Computed values

Crystal  Symmetry  Case  Functional  Remark  Result  experiment
MoCrN  P4/nmm, no. 129  -  DFT-HSE06  without LO-TO splitting  highest phonon wavenumber at q = 0 (without LO–TO splitting) 581 1/cm  -
Ga3AlN3As  Cm, no. 8  -  DFT-r2SCAN  -  mean density of states in a window of roughly ±0.2 eV centred on EF 0.033 states/eV per atom  -
Hg5S4Te  I-4, no. 82  -  DFT-r2SCAN  -  cell volume per atom 27.7 Å3/atom  -
perovskite SrFeO3  -  -  DFT-PBEsol  without LO-TO splitting  highest phonon wavenumber at q = 0 (without LO–TO splitting) 539 1/cm  highest zone-centre phonon = 559 cm⁻¹ (cubic perovskite, 300 K, far-infrared ellipsometry)
Na4GaI2Cl3  Cm  -  DD-r²SCANH  -  computed VBM–CBM gap 5.44 eV  -
Sc3Au  Pm-3n, no. 223  -  DFT-HSE06  -  computed VBM–CBM gap 0.00 eV  -
ScNbO4  P2_1/c, no. 14  -  DFT-r2SCAN  -  lowest Γ-point phonon frequency excluding acoustic modes (imaginary reported as negative) -100.9 1/cm; relative permittivity εr (electronic contribution, averaged over directions) 5.315; polarization-averaged long-wavelength refractive index 2.305  -
CaZn3SeTe3  R3m  -1.6% biaxial strain in the (0001) plane  DFT-r2SCAN  -  cell volume per atom 29.6 Å3/atom  -
Cd2SiS4  I-42m, no. 121  ε_[100] = +1%, uniaxial  PET-OMat-S (machine-learned potential)  -  total energy per atom referenced to zero strain 0.225 meV/atom; uniaxial stress (tension positive) 0.281 GPa  -
Ge3Si6C  Cm, no. 8  ε_[001] = +3%, uniaxial  BEEF-vdW  -  cell volume per atom 19.7 Å3/atom  -
Sn3Si2  Imm2, no. 44  ε_[010] = -0.5%, uniaxial  SevenNet-l3i5 (machine-learned potential)  -  cell volume per atom 29.0 Å3/atom  -
ScCuAl2  P4/mmm  -  DFT-r2SCAN  -  lowest Γ-point phonon frequency excluding acoustic modes (imaginary reported as negative) 118.3 1/cm  -
NaLi2BiBr6  R-3, no. 148  -  B1WC  -  computed direct band gap 4.449 eV  -
Rb2K2Na4SeS3  I4mm  -  DFT-PBEsol  -  ΔEf -1.09 eV per atom  -
IrPdCuAl  F-43m, no. 216  ε_[110] = -0.5%, uniaxial  DFT-PBEsol  -  mean density of states in a window of roughly ±0.2 eV centred on EF 0.376 states/eV per atom; ⟨vF⟩ 5.416 10⁵ m/s; total energy per atom referenced to zero strain 0.208 meV/atom; uniaxial stress (tension positive) -1.036 GPa  -
KBaRu2O6  Pmmm, no. 47  in the unit cell of KBaTi2O6  PBEsol+DMFT  -  computed VBM–CBM gap 0.00 eV  -
Mg6CuAg  I4/mmm, no. 139  -  r²SCAN+rVV10  -  computed VBM–CBM gap 0.00 eV  -
ZrTiCu2Si4  P4mm  -  HSE03  -  computed VBM–CBM gap 0.00 eV  -
PtSeSO8  Cm  -  HISS  -  computed direct band gap 4.663 eV  -
ScIn2N3  P-3m1  -1% biaxial strain in the (0001) plane  DFT-r2SCAN  -  out-of-plane strain normal to (0001) 0.524 %  -
Ta4CP2N  P-3m1, no. 164  -  PET-OMat-S (machine-learned potential)  -  elastic stiffness c44 165.6 GPa; Hill-averaged Poisson ratio 0.296; longitudinal acoustic velocity (polycrystalline average) 5.334 km s⁻¹; polycrystalline transverse sound velocity 2.869 km s⁻¹; Debye temperature (elastic) 400.4 K  -
Sr4ZnCdP2As2  Pm, no. 6  -  DFT-HSE06  -  ΔEf -0.98 eV per atom  -
Pt7Au  Fm-3m, no. 225  -  DFT-r2SCAN  -  density 20.88 g/cc; mean nearest-neighbor separation 2.801 Å; lattice parameter a 7.922 Å; average distance from the Au site to its 12 nearest neighbors 2.801 Å  -
MgZrIrIn  F-43m  -  EV93  -  electron effective mass m* 1.03 mₑ  -